First-principles data

* orthorhombic MnCo₂Au (Pmm2): PBEsol (remark: doubtful: it includes the strain energy of another functional's geometry) enthalpy of formation 0.18 eV atom⁻¹
* tetragonal AgAlSn (I4mm): MACE-MPA-0 (machine-learned potential) enthalpy of formation 0.10 eV atom⁻¹
* CoNiPCl (P3m1): PBE enthalpy of formation -0.12 eV atom⁻¹
* AlSb (F-43m): revTPSS enthalpy of formation -0.09 eV atom⁻¹; vs expt.: formation enthalpy -50.4 kJ/mol (298 K, tabulated standard enthalpy)
* orthorhombic ZrTiSi₂ (Cmmm): r2SCAN enthalpy of formation -0.50 eV atom⁻¹
* monoclinic Cr₂Br₅ (C2/c): WC (remark: doubtful: it includes the strain energy of another functional's geometry) enthalpy of formation -0.68 eV atom⁻¹
* hexagonal Pt₆Ge₂Si (P6̄): PET-OMat-S (machine-learned potential) enthalpy of formation -0.44 eV atom⁻¹
* CdSn3Se4 (P4mm): SevenNet-0 (machine-learned potential) (remark: doubtful: it includes the strain energy of another functional's geometry) enthalpy of formation -0.34 eV atom⁻¹
* orthorhombic AgAuTe (Cmcm): SevenNet-0 (machine-learned potential) enthalpy of formation -0.02 eV atom⁻¹
* TlSe-type InGaSe₂: SevenNet-l3i5 (machine-learned potential) (remark: doubtful: it includes the strain energy of another functional's geometry) enthalpy of formation -0.50 eV atom⁻¹
* moganite (silica) (C2/c): PBE enthalpy of formation -2.80 eV atom⁻¹; vs expt.: SiO2 (alpha, P3121): formation enthalpy -910.94 kJ/mol (298 K)
* AuVO2 (R-3m), spins ferromagnetic: LDA (remark: doubtful: it includes the strain energy of another functional's geometry) enthalpy of formation -1.81 eV atom⁻¹
* trigonal CaMg₂As₂ (P3̄m1): SCAN enthalpy of formation -1.09 eV atom⁻¹
* tetragonal TiWRh₃Co₃ (P4̄m2): r2SCAN (remark: doubtful: it includes the strain energy of another functional's geometry) enthalpy of formation -0.25 eV atom⁻¹
* monoclinic Ag₅PdSn₂ (Pm): PBE (remark: doubtful: it includes the strain energy of another functional's geometry) enthalpy of formation -0.08 eV atom⁻¹
* monoclinic RuNiCu₂ (Cm): PET-OMat-S (machine-learned potential) enthalpy of formation 0.20 eV atom⁻¹
* rhombohedral ScAlGa₂O₆ (R3): r2SCAN (remark: doubtful: it includes the strain energy of another functional's geometry) enthalpy of formation -2.82 eV atom⁻¹
* monoclinic MgCdCl₂Br₂ (Cm): LDA (remark: doubtful: it includes the strain energy of another functional's geometry) enthalpy of formation -1.56 eV atom⁻¹
* tetragonal Li₃AuO₃ (P4₂/mnm): SevenNet-0 (machine-learned potential) enthalpy of formation -1.39 eV atom⁻¹
* TmNiAs (P63/mmc): PBE enthalpy of formation -1.04 eV atom⁻¹
* Heusler Ni₂MnSb (Fm3̄m): AM05 enthalpy of formation -0.14 eV atom⁻¹
* orthorhombic tin monoxide (SnO) (Pmn2₁): r2SCAN+rVV10 (remark: doubtful: it includes the strain energy of another functional's geometry) enthalpy of formation -1.39 eV atom⁻¹; vs expt.: SnO (P4/nmm): formation enthalpy -280.7 kJ/mol (298 K)
* tetrataenite (NiFe), started as P4/mmm: PBEsol enthalpy of formation -0.05 eV atom⁻¹
* trigonal TaHfCN (P3m1): LDA enthalpy of formation -0.96 eV atom⁻¹